Simulation summary

ordered Ga0.5In1.5O3 (No. 146) was studied in DFT-PBEsol, where its formation energy per atom equals -1.72 eV atom⁻¹.
Within SCAN, Cd3TeSSe (No. 8) is found to have an effective mass of electrons of 0.10 m_0.
Within PBE+D3(BJ), SbTaSe4 (No. 8) is found to have a mean density of states in a window of roughly ±0.2 eV centred on EF of 0.335 states/eV per atom.
NiAs-type PtSb was studied in SevenNet-0 (machine-learned potential), where its V/N equals 21.3 Å^3/atom. As measured, PtSb (P63/mmc) has a volume of 20.20 Å³/atom (diffraction).
Within PBEsol+U, S replacing Cl (SCl) in H4MnO2Cl2 (No. 12) (substituted fraction x = 1/8) (remark: not the ground state) is found to have a total spin moment per cell of 19 Bohr magnetons and a largest single-site spin moment (m_max) of 4.660 Bohr magnetons.
Within PET-OMat-S (machine-learned potential), B2 CoFe (No. 221) is found to have a formation energy per atom of -0.06 eV atom⁻¹.
The (11-20) surface of TaGe2Sb (R3m) (7.3 Å film) was studied in DFT-PBE (remark: doubtful: it includes the strain energy of another functional's geometry), where its E_surf equals 0.53 J m⁻².
the (11-20) ordered CaCl1.5Br0.5 surface (No. 187) (11.8 Å thick) was studied in revPBE+D3(BJ), where its ionization potential (IP) equals 6.17 eV.
the (010) β-NaFeO2-type MgSiN2 surface (12.9 Å thick) was studied in DFT-r2SCAN, where its ionization potential (IP) equals 5.65 eV.
Within DFT-PBE, a neutral W-on-Te antisite in a sheet of WTe2 (36-atom cell) is found to have a total spin moment per cell of 2 Bohr magnetons and a largest single-site spin moment (m_max) of 0.980 Bohr magnetons.
A sheet of Ga2TeSe (under +0.5% of biaxial strain in its plane) was studied in LAK (remark: doubtful), where its EA equals 4.07 eV.
The (100) surface of AgPt3Au2 (C2) (7.0 Å film) was studied in DFT-r2SCAN, where its avg. NN distance rNN equals 2.756 Å, its distance between the top and bottom atomic planes of the slab equals 4.953 Å and its minimum atomic pair distance r_min equals 2.673 Å.
Within DFT (LDA), a (10-10)-oriented film of Nb2C (thickness ≈ 8 Å, Ta substituted for the outermost Nb) is found to have a work function φ of 3.50 eV.
Within DFT-HSE06, a neutral native Sb interstitial (Sb_i) in ordered Ga0.25Al0.75Sb0.5As0.5 (No. 38) (32-site supercell) (remark: doubtful) is found to have a total spin moment per cell of 0.000 Bohr magnetons and a largest single-site spin moment (m_max) of 0.000 Bohr magnetons.
Co replacing Ni (CoNi) in half-Heusler NiLuSb (substituted fraction x = 1/8) was studied in DFT-PBEsol, where its unit cell dimension a equals 6.184 Å, its ⟨d⟩ from the doped site to its 8 NNs equals 2.659 Å and its volume change per atom equals 0.027 %.
The (11-20) surface of MoN (P63/mmc) (4.3 Å film) was studied in vdW-DF-cx (remark: doubtful), where its mean density of states in a window of roughly ±0.2 eV centred on EF equals 0.465 states/eV per atom.
ordered Sc0.5Ga0.25Al0.25N (No. 82) was studied in DFT-PBEsol, where its formation energy per atom equals -1.32 eV atom⁻¹.
Within DFT-r2SCAN, TaNb2N3 (Amm2) is found to have a unit cell dimension a of 2.881 Å, a b of 2.949 Å, a c lattice constant of 15.32 Å, a density ρ of 10.43 g/cm3, an avg. NN distance rNN of 2.222 Å and an average distance between Ta and its 6 nearest neighbours of 2.220 Å.
the (010) Ge2Sb2Te5 surface (No. 8) (6.0 Å thick) was studied in DFT-PBEsol, where its ionization potential (IP) equals 4.38 eV.
Within DFT-r2SCAN, Br replacing Te (BrTe) (6-fold site) in a sheet of Sb2Te3 (doped with 16.7% bromine) is found to have a work function φ of 4.08 eV.
Se (No. 152) was studied in rev-vdW-DF2, where its effective mass of electrons equals 0.10 m_0.
Within SCAN, the (11-20) surface of Ga2AlAs3 (P3m1) (4.1 Å film) is found to have an ionization potential (IP) of 5.60 eV.
Within PBE+D3(BJ), Al9Ga3O17N (No. 1) is found to have a largest single-site spin moment (m_max) of 0.549 Bohr magnetons.
Within DFT-PBEsol, the (10-10) NbZr2N3 surface (No. 164) (11.1 Å thick) is found to have a mean density of states in a window of roughly ±0.2 eV centred on EF of 0.456 states/eV per atom.
Within PET-MAD-S 1.6 (machine-learned potential), HfZrTiWSi8 (P2) is found to have a V/N of 14.9 Å^3/atom.
A sheet of WMoS2Se2 (Pm) (1 layer) was studied in PBE+D3(BJ) (remark: doubtful), where its ionization potential (IP) equals 5.88 eV.
Within HSE06@PBE, the (0001) face of akimotoite (MgSiO3) (4.6 Å thick) is found to have a computed lowest direct band-gap energy E_dir of 4.801 eV. In the lab, bulk MgSiO3 (enstatite, Pbca) shows a band gap of 8.8 eV (300 K, normal-incidence specular reflectance).
Within rev-vdW-DF2, a freestanding sheet of Ag2ReCl6 (No. 148) (1-layer slab) is found to have a largest single-site spin moment (m_max) of 2.291 Bohr magnetons.
Within DFT-PBEsol, Pb substituting for In (next to 4 As) in In3PAs2 (I-4m2) (under -1.5% of biaxial strain in the (001) plane, 16.7% Pb) is found to have a unit cell dimension a of 4.198 Å, a c lattice constant of 18.80 Å, a ⟨d⟩ from the doped site to its 4 NNs of 2.751 Å and a volume change per atom of 3.021 %.
ordered GaSe0.5S0.5 (No. 156) was studied in DFT-PBEsol, where its computed lowest direct band-gap energy E_dir equals 1.052 eV.
In2Ga2AlAs5 (R3m) was studied in DFT-r2SCAN, where its effective mass of electrons equals 0.05 m_0.
Within DFT-r2SCAN, Ba10InAl10Bi (Pmm2) is found to have a mean density of states in a window of roughly ±0.4 eV centred on EF of 0.453 states/eV per atom.